Computed values

At the PBE level, Mn2Nb4Si3Ge2 in Ibam, No. 72 shows a volume of 15.0 Å³ per atom. At the PBEsol level, MnP-type NiSi shows a volume of 11.8 Å³ per atom. Experiment gives it a volume of 12.15 Å³/atom (diffraction). At the MACE-MPA-0 (machine-learned potential) level, WSiC2 in P-4m2, No. 115 shows a volume of 11.6 Å³ per atom. At the PBEsol level, HfGe3Si2N8 in Pm, No. 6 shows a volume of 12.4 Å³ per atom. According to LDA+U, LiVO2 in P4/mmm, No. 123 (remark: not the ground state; doubtful) has a volume of 8.4 Å³ per atom. According to PET-OMat-S (machine-learned potential), CoAg in Pm-3m, No. 221 has a volume of 14.4 Å³ per atom. According to PBEsol, Li2O in Pn-3m, No. 224 has a volume of 11.8 Å³ per atom. In experiments on Li2O (Fm-3m), the volume is 8.18 Å³/atom (diffraction). According to PBE, Mg3ZnS2Se2 in I4/mmm, No. 139 (+0.75% uniaxial deformation along [100]) has a volume of 19.1 Å³ per atom. According to rVV10, Ga2BiI in P3m1, No. 156 has a volume of 36.8 Å³ per atom. According to rigid-ion Morse (force field), Mg2SnGeO6 in Cm, No. 8 (-1.6% isotropic strain within the (100) plane) has a volume of 11.7 Å³ per atom. At the SevenNet-l3i5 (machine-learned potential) level, In2GaAlO6 in P-6m2, No. 187 (at 8 GPa) shows a volume of 11.1 Å³ per atom. At the rev-vdW-DF2 level, NbVWS8 in Cm, No. 8 shows a volume of 27.0 Å³ per atom. According to PBEsol, Na5LiF6 in C2/m, No. 12 (-1.5% uniaxial deformation along [100]) has a volume of 11.7 Å³ per atom. At the PBE level, Ir5NiZn6B3 in Cmcm, No. 63 shows a volume of 12.7 Å³ per atom. According to PBE+D3(BJ), W2Mo2S7Se in P3m1 has a volume of 17.6 Å³ per atom. At the PET-OMat-S+D3(BJ) (machine-learned potential) level, ordered AlSe0.5S0.5 in P-6m2, No. 187 (-0.8% isotropic strain within the (0001) plane) shows a volume of 22.6 Å³ per atom. According to PET-MAD-S 1.6 (machine-learned potential), Cs2BaSnI6 in P4/m, No. 83 has a volume of 51.7 Å³ per atom. According to PBE, Sc3FeSi3 in Pnma, No. 62 has a volume of 16.6 Å³ per atom. At the r2SCAN level, ordered MgS0.75Te0.25 in Pm, No. 6 (+2.25% uniaxial deformation along [010]) shows a volume of 25.2 Å³ per atom. At the PBEsol level, Ba2PbSnO6 in P4/mmm, No. 123 (+1.5% uniaxial deformation along [100]) shows a volume of 15.1 Å³ per atom. At the PBEsol level, Be2TaScSi2 in P-3m1, No. 164 (at 4 GPa) shows a volume of 13.1 Å³ per atom. According to PBEsol, Sr2CuWO6 in Fm-3m, No. 225 has a volume of 12.3 Å³ per atom. Experiment gives Sr2CuWO6 (I4/m) a volume of 12.40 Å³/atom (diffraction). At the PBEsol level, Ag3Zn3Sn2 in Pm, No. 6 (-0.5% isotropic strain within the (010) plane) shows a volume of 18.3 Å³ per atom. At the MACE-MPA-0 (machine-learned potential) level, WTaCSi in R3m, No. 160 shows a volume of 13.4 Å³ per atom. According to SevenNet-l3i5 (machine-learned potential), Ba2HfZrO6 in Fm-3m, No. 225 (-3% isotropic strain within the (001) plane) has a volume of 14.5 Å³ per atom. At the CHGNet 0.3.0 (machine-learned potential) level, 4H-Ge in P63/mmc (+1.5% biaxial strain in the (0001) plane) shows a volume of 23.9 Å³ per atom. In experiments on unstrained Ge (Fd-3m), the volume is 22.64 Å³/atom (298 K, diffraction). At the PET-MAD-S 1.6 (machine-learned potential) level, SnGe2N4 in R3m, No. 160 (+2.4% isotropic strain within the (0001) plane) shows a volume of 11.4 Å³ per atom. At the SevenNet-0 (machine-learned potential) level, Co3In2Bi2 in C2/m shows a volume of 19.2 Å³ per atom. According to PBE+U, Cr2SiO5 in Cmc2_1, No. 36 has a volume of 12.3 Å³ per atom. According to PET-MAD-S 1.6 (machine-learned potential), In2Al2AsPSb2 in Pmm2 (-3% uniaxial strain along [100]) has a volume of 27.6 Å³ per atom. At the PET-MAD-S 1.6 (machine-learned potential) level, ordered SnS0.5Te0.5 in Pm, No. 6 shows a volume of 30.1 Å³ per atom. At the rev-vdW-DF2 level, Ge2Al2Te5 in P-3m1 (-1.2% biaxial strain in the (0001) plane) shows a volume of 26.9 Å³ per atom.